Simulation summary

crystal; space group; method; result; measured
Na2PbF6; P42/mnm; r2SCAN meta-GGA; "theoretical least direct gap 4.21 eV; theoretical band gap with spin-orbit coupling 4.24 eV"; -
orthorhombic NaLiS; Pnma, no. 62; HSE06 hybrid DFT; "theoretical least direct gap 4.35 eV; theoretical band gap with spin-orbit coupling 4.34 eV"; -
Ca2AsP; R3m; HSE06 hybrid DFT; "theoretical least direct gap 0.90 eV; theoretical band gap with spin-orbit coupling 0.49 eV"; -
tetragonal CuAuAl₂S₄; I4̄2m, no. 121; HSE06 hybrid DFT; "theoretical least direct gap 2.13 eV; theoretical band gap with spin-orbit coupling 2.06 eV; theoretical least direct gap with spin-orbit coupling 2.06 eV"; -
monoclinic FrBiO₂; C2/c, no. 15; HSE06 hybrid DFT; "theoretical least direct gap 3.46 eV; theoretical band gap with spin-orbit coupling 3.38 eV; theoretical least direct gap with spin-orbit coupling 3.39 eV"; -
La3Au3Sb4; I-43d; HSE06 hybrid DFT; "theoretical least direct gap 1.04 eV; theoretical band gap with spin-orbit coupling 0.76 eV; theoretical least direct gap with spin-orbit coupling 0.91 eV"; smallest direct gap = 0.7 eV (polycrystal, optical reflectivity), band gap = 0.15 eV (polycrystal, optical reflectivity)
Ba2Cu2Te4O11Br2; P-1; r2SCAN meta-GGA; "theoretical least direct gap 1.42 eV; theoretical band gap with spin-orbit coupling 1.39 eV"; -
La(OH)S; P21/m; HSE06 hybrid DFT; "theoretical least direct gap 4.00 eV; theoretical band gap with spin-orbit coupling 3.68 eV"; -